Calculated properties

| Crystal | Space group | System | Functional | Remark | Result | measured |
|---|---|---|---|---|---|---|
| cubic Mn1 Nb6 Rh1 | Pm-3 | Ir at the Rh position, substituted fraction x = 1/4 | HSEsol | - | DOS within ~0.4 eV of E_F 0.566 states/eV per atom | - |
| monoclinic Co1 Ir6 Ni1 | C2/m | neutral Co-on-Ir antisite (next to 1 Co, 8 Ir and 3 Ni), simulation box of 32 atoms | DFT (r2SCAN) | - | DOS within ~0.4 eV of E_F 0.953 states/eV per atom; electron spin polarization in an energy window around E_F -15.79 %; total magnetization of the cell 16 μ_B; maximum local spin moment 1.936 μ_B | - |
| rhombohedral C4 Ta1 Ti4 V3 | R3m | Mg at the Ti position (site 2 of 2), substituted fraction x = 1/8 | AM05 | - | DOS within ~0.4 eV of E_F 0.756 states/eV per atom | - |
| triclinic N6 Ti4 V1 Zr1 | P1 | neutral N-site vacancy (next to 5 Ti and 1 V), simulation box of 36 atoms | r2SCAN+D3(BJ)-ATM | - | DOS within ~0.4 eV of E_F 0.436 states/eV per atom | - |
| Hf2Ta3Mo3C8 | P1 | neutral Mo vacancy (site 2 of 3), 32-atom cell | DFT-PBEsol | - | DOS within ~0.4 eV of E_F 0.304 states/eV per atom | - |
| monoclinic Ba2 Ge1 Te5 | Cm | neutral Te-site vacancy (site 2 of 4), simulation box of 32 atoms | MS1 | - | DOS within ~0.4 eV of E_F 0.123 states/eV per atom | - |
| Sc2Pt4AlSi3 | P-4m2 | neutral Sc interstitial, 40-atom cell | hybrid DFT (HSE06) | - | DOS within ~0.4 eV of E_F 0.388 states/eV per atom | - |
| 4H(b)-TaSe₂ | - | vanadium at the Ta position (site 2 of 2), with 25% vanadium | r2SCAN+D3(BJ) | doubtful | DOS within ~0.4 eV of E_F 0.417 states/eV per atom; electron spin polarization in an energy window around E_F 18.98 %; total magnetization of the cell 0.387 μ_B | - |
| trigonal Al2 Cu1 Hf2 Ni3 | P3m1 | neutral Ni self-interstitial, simulation box of 32 atoms | DFT (LDA) | - | DOS within ~0.4 eV of E_F 0.577 states/eV per atom | - |
| La2Ag3CuAl4 | P-4m2 | neutral La-on-Al antisite (site 1 of 3), 40-atom cell | vdW-DF | - | DOS within ~0.4 eV of E_F 0.633 states/eV per atom | - |
| Y8P3Se4S | R-3m | Sc substituting for Y (next to 2 P, 1 S and 3 Se), 1 in 16 | BEEF-vdW | - | DOS within ~0.4 eV of E_F 0.365 states/eV per atom | - |
| LuCo2Ge2 | I4/mmm | - | DFT-PBEsol | - | DOS within ~0.4 eV of E_F 0.654 states/eV per atom | - |
| Cu7Al | Fm-3m | Ga substituting for Al, 1 in 4 | hybrid DFT (HSE06) | - | DOS within ~0.4 eV of E_F 0.217 states/eV per atom | - |
| hexagonal Ge1 Hf4 N2 P1 | P-6m2 | neutral He interstitial, simulation box of 32 atoms | DFT (r2SCAN) | - | DOS within ~0.4 eV of E_F 0.297 states/eV per atom | - |
| orthorhombic Co2 Fe1 Ge2 | Pmma | Sb at the Ge position (9-fold site), with 25% antimony | DFT (LDA) | - | DOS within ~0.4 eV of E_F 0.993 states/eV per atom; electron spin polarization in an energy window around E_F -32.54 %; total magnetization of the cell 4.801 μ_B; maximum local spin moment 2.046 μ_B | - |
| Nb2Rh9Zn | P4/mmm | - | TPSS | - | DOS within ~0.4 eV of E_F 0.843 states/eV per atom | - |
| orthorhombic Lu1 O3 V1 | Pnma | - | DFT-PBEsol | - | DOS within ~0.4 eV of E_F 0.475 states/eV per atom; electron spin polarization in an energy window around E_F 98.42 %; maximum local spin moment 1.548 μ_B | ordered moment 1.2 μB (single crystal, for V, single-crystal neutron diffraction and spherical neutron polarimetry) |
| tetragonal Al5 Co4 Pt1 | P4/mmm | neutral Co-site vacancy (site 2 of 2), simulation box of 40 atoms | DFT-PBEsol | - | DOS within ~0.4 eV of E_F 0.435 states/eV per atom | - |
| hexagonal Mo1 Ni3 | P6₃/mmc | - | HSEsol | - | DOS within ~0.4 eV of E_F 0.702 states/eV per atom | - |
| tetragonal As1 Sc1 Sr1 | P4/nmm | neutral Sc-on-As antisite, simulation box of 48 atoms | r2SCAN+rVV10 | - | DOS within ~0.4 eV of E_F 0.871 states/eV per atom | - |
| tetragonal H2 Hf2 Pd1 | I4/mmm | neutral Pd-site vacancy, simulation box of 25 atoms | optB88-vdW | - | DOS within ~0.4 eV of E_F 0.582 states/eV per atom | - |
| rhombohedral Ta4 W3 | R-3m | Nb at the Ta position (next to 5 Ta and 3 W), substituted fraction x = 1/16 | DFT (r2SCAN) | - | DOS within ~0.4 eV of E_F 0.795 states/eV per atom | - |
| tetragonal Pd1 Pt14 Ru1 | P4/mmm | - | DFT-PBEsol | - | DOS within ~0.4 eV of E_F 1.464 states/eV per atom | - |
| trigonal P2 Ti1 W1 | P-3m1 | - | DFT-PBEsol | - | DOS within ~0.4 eV of E_F 0.440 states/eV per atom | - |
| cubic Mn2 Nb1 Zr1 | Fm-3m | Ta at the Nb position, substituted fraction x = 1/8 | r2SCAN+rVV10 | - | DOS within ~0.4 eV of E_F 0.720 states/eV per atom; electron spin polarization in an energy window around E_F -49.45 %; maximum local spin moment 0.638 μ_B | - |
| monoclinic Au1 In1 Sn1 | Cm | Cd at the In position (site 2 of 4), substituted fraction x = 1/12 | hybrid DFT (HSE06) | - | DOS within ~0.4 eV of E_F 0.325 states/eV per atom | - |
| tetragonal Cu1 Hf1 Mo1 Ti1 | P4mm | neutral Mo-on-Hf antisite, simulation box of 32 atoms | optB88-vdW | - | DOS within ~0.4 eV of E_F 0.912 states/eV per atom | - |
| trigonal H6 K2 Ni1 Pd1 | P-3m1 | - | DFT-PBEsol | - | DOS within ~0.4 eV of E_F 0.112 states/eV per atom | - |
| hexagonal Hf1 Sc1 Zr6 | P-6m2 | Mo at the Zr position (site 1 of 2), substituted fraction x = 1/18 | DFT-PBEsol | - | DOS within ~0.4 eV of E_F 1.062 states/eV per atom | - |
| cubic Ni4 Pd1 Ti1 | F-43m | In at the Pd position, substituted fraction x = 1/4 | DFT (r2SCAN) | - | DOS within ~0.4 eV of E_F 0.842 states/eV per atom | - |
| tetragonal Cu1 Mg5 Zn4 | P4/mmm | neutral Zn-on-Mg antisite (site 3 of 3), simulation box of 40 atoms | DFT (r2SCAN) | - | DOS within ~0.4 eV of E_F 0.275 states/eV per atom | - |
| tetragonal Cu2 In2 Pd2 Ti1 Zr1 | P-4m2 | - | N12 | - | DOS within ~0.4 eV of E_F 0.478 states/eV per atom | - |